| Compound | Space group | Case | Functional | Remark | Result | experiment |
|---|---|---|---|---|---|---|
| Co5W | No. 189 | on the lattice of CuCo5 | DFT-r2SCAN | - | electronic density of states near the Fermi level (within about 0.2 eV) 0.959 states/eV per atom; spin polarization near the Fermi level -32.85 %; largest local spin magnetic moment μ_spin 1.444 μ_B | - |
| rhombohedral lanthanum orthoferrite | - | at 7.5 GPa | mBEEF | - | electronic density of states near the Fermi level (within about 0.2 eV) 0.282 states/eV per atom; spin polarization near the Fermi level -26.77 %; largest local spin magnetic moment μ_spin 3.943 μ_B | LaFeO3 (orthorhombic perovskite, Pnma) at ambient pressure: ordered moment = 4.6 μB (for Fe) |
| FeRbSe2 | No. 119 | - | DFT-r2SCAN | not the ground state; doubtful: it relaxed to a cell whose proportions differ from the given one's by over 8% | electronic density of states near the Fermi level (within about 0.2 eV) 0.374 states/eV per atom; average electron speed at the Fermi level 1.508 10⁵ m/s; spin polarization near the Fermi level -17.27 %; isotropic shear modulus μ (Hill approximation) 16.14 GPa; VRH Young's modulus 41.49 GPa; elastic constant C11 56.60 GPa | - |
| Ag2Ru4MoW | No. 38 | - | DFT-r2SCAN | - | electronic density of states near the Fermi level (within about 0.2 eV) 0.942 states/eV per atom | - |
| W5Nb3 | No. 229 | - | DFT (LDA) | - | electronic density of states near the Fermi level (within about 0.2 eV) 0.431 states/eV per atom; isotropic shear modulus μ (Hill approximation) 117.7 GPa; VRH Young's modulus 309.6 GPa; elastic constant C11 471.7 GPa; elastic constant C12 183.3 GPa; elastic constant C44 102.7 GPa | - |
| YCuIn | C2/m | - | DFT-HSE06 | - | electronic density of states near the Fermi level (within about 0.2 eV) 0.422 states/eV per atom | - |
| lanthanum tungsten nitride (LaWN3) | No. 6 | - | DFT-PBEsol | - | electronic density of states near the Fermi level (within about 0.2 eV) 0.034 states/eV per atom | - |
| TiNi | No. 11 | +3.6% shear strain between [100] and [010] | MS-PBEl | - | electronic density of states near the Fermi level (within about 0.2 eV) 0.573 states/eV per atom; average electron speed at the Fermi level 2.552 10⁵ m/s; energy relative to the unstrained structure 5.588 meV/atom; shear stress component 3.614 GPa | - |
| Al3Co | No. 63 | on the lattice of AgAl3 | DFT-r2SCAN | - | electronic density of states near the Fermi level (within about 0.2 eV) 0.539 states/eV per atom | - |
| AlGaZnRu | No. 216 | - | DFT-r2SCAN | - | electronic density of states near the Fermi level (within about 0.2 eV) 0.475 states/eV per atom; average electron speed at the Fermi level 6.142 10⁵ m/s; directionally averaged bare plasma frequency 6.172 eV; ⟨ρλ⟩ (orientational average) 8.788 10⁻¹⁶ Ω m² | - |
| BaPt4Al | F-43m | - | DFT-r2SCAN | - | electronic density of states near the Fermi level (within about 0.2 eV) 0.309 states/eV per atom | - |
| WRu3Si4 | R3 | - | DFT-PBEsol | - | electronic density of states near the Fermi level (within about 0.2 eV) 0.572 states/eV per atom; isotropic shear modulus μ (Hill approximation) 106.7 GPa; VRH Young's modulus 278.3 GPa; elastic constant C11 400.4 GPa; elastic constant C12 157.9 GPa; elastic constant C13 141.1 GPa | - |